Computed values

HSE06 predicts that Be3HgS2Se2 (No. 25) (+1.6% biaxial strain in the (001) plane) has a calculated Eg^dir of 2.465 eV. LDA gives Al2GaBN4 (No. 82) a calculated Eg^dir of 3.030 eV. DD-RSH-CAM predicts that Pb2Cd2SSe3 (Pm) (+2.4% shear strain between [001] and [010]) has a calculated Eg^dir of 1.069 eV. sX-LDA predicts that Au2HPS4 (No. 1) (on the lattice of Ag2HPS4) has a calculated Eg^dir of 1.976 eV. mBJ gives Cu2GeS2Te (No. 44) a calculated Eg^dir of 0.677 eV. HISS predicts that Al3BN2P2 (P-4m2) (+1.6% biaxial strain in the (001) plane) has a calculated Eg^dir of 1.748 eV, an energy relative to the unstrained structure of 5.050 meV/atom and a mean biaxial stress (tension positive) of 3.914 GPa. HSE06 gives K2PbSTe (P21/m) (+1.2% shear strain between [100] and [010]) a calculated Eg^dir of 1.911 eV. AK13 gives Al5C3N (P63mc) (-2% biaxial strain in the (0001) plane) a calculated Eg^dir of 2.092 eV. LDA+U+SOC predicts that CrCl3 (R-3c) (on the lattice of MoCl3) has a calculated Eg^dir of 1.533 eV. Experiment gives unstrained CrCl3 (monoclinic layered, C2/m) an optical gap of 3.1 eV (optical transmission). PBEsol predicts that Al4SbPBi2 (No. 82) has a calculated Eg^dir of 0.587 eV. LDA+SOC predicts that fluorite-type SrCl2 (Fm-3m) (-1.2% biaxial strain in the (111) plane) has a calculated Eg^dir of 5.167 eV. Measurements on unstrained SrCl2 (Fm-3m) find a band gap of 7.5 eV (Cl K and L2). EV93 gives SrHN (No. 63) a calculated Eg^dir of 1.905 eV.